rSCAN run on Nb3V2N5 in Cm (remark: doubtful: it includes the strain energy of another functional's geometry) finished: ΔE_f = -1.25 eV/atom
GGA-PBEsol run on Ge₅Si₄C in Cm, neutral Si self-interstitial (Siᵢ), periodic cell with 30 atoms finished: density of states within about 0.4 eV of the Fermi energy = 0.145 states/eV per atom
r²SCAN run on MgRh2NiN in P4/mmm, neutral Mg vacancy, 30-atom cell finished: average outward movement of the atoms coordinating the defect site = -0.054 Å, maximum atomic displacement in the host lattice = 0.087 Å
PET-OMat-S (machine-learned potential) run on ordered In₀.₅Al₀.₅P₀.₅Sb₀.₅ (112̄0) surface in R3m, thickness t = 8.4 Å finished: surface formation energy = 0.26 J/m2
DFT-LDA run on chalcopyrite AgAlSe2 in I-42d finished: computed max. energy gap near E_F = 0.988 eV, computed E_LUMO − E_HOMO = 0.988 eV; vs expt.: band gap = 2.55 eV
r2SCAN+SOC run on InCu₃Au₄Sn₄ (1 0 0) surface in C2/m, thickness t = 19.9 Å finished: E_vac − E_F = 4.56 eV
r²SCAN run on Cs₂LiBi in Cmcm, neutral Bi vacancy (V_Bi), periodic cell with 32 atoms finished: average outward movement of the atoms coordinating the defect site = 0.066 Å, maximum atomic displacement in the host lattice = 0.156 Å
r2SCAN+rVV10 run on gamma-InSe in R3m, Pt substituting for In (site 2 of 2), 1 in 14 finished: unit-cell parameter a = 4.029 Å, unit-cell edge length c = 24.93 Å, avg. dopant–NN distance (4 neighbors) = 2.486 Å, atomic volume change ΔΩ/Ω_0 = -1.099 %
r²SCAN run on Rb3K2CuAsP in R3m finished: ΔE_f = -0.41 eV/atom
r²SCAN run on CsCaN₃O₆ in R3, neutral Ca vacancy (V_Ca), periodic cell with 44 atoms finished: net magnetic moment of the simulation cell (spin only) = 2 μB, maximum site-projected spin moment = 0.151 μB
GGA-PBEsol run on Rb₂LiVS₄ (0 1 0) surface in Fddd, thickness t = 9.8 Å finished: computed smallest direct gap = 0.769 eV
BEEF-vdW run on xifengite (Fe₅Si₃) finished: density of states within about 0.4 eV of the Fermi energy = 0.892 states/eV per atom, spin polarization P close to the Fermi level = -46.95 %, maximum site-projected spin moment = 1.885 μB; vs expt.: ordered moment = 1.55 μB (Mn5Si3 type, for Fe, other of two inequivalent Fe sites)
optB88-vdW run on Cu₂HgSnS₄ (0 1 0) surface in Pmn2₁, thickness t = 13.4 Å finished: E_vac − E_F = 5.28 eV
HSE06+D3(BJ) run on BaSbSe₂F in P2₁/c, Na-on-Ba substitution (Na_Ba), 1 of 8 replaced (remark: doubtful: it includes the strain energy of another functional's geometry) finished: substitution energy = 4.77 eV
rVV10 run on TaMo₃Se₆Te₂ in P3m1, Sc-on-Mo substitution (Sc_Mo) (site 2 of 3), 1 of 9 replaced finished: substitution energy = -0.98 eV
MS1 run on PbSnTeS in Pmmm (remark: doubtful: the cell and its end members may not have kept one structure) finished: enthalpy of mixing ΔH_mix from the P4/mmm end members PbSnS₂ and PbSnTe₂ = 76.60 meV per atom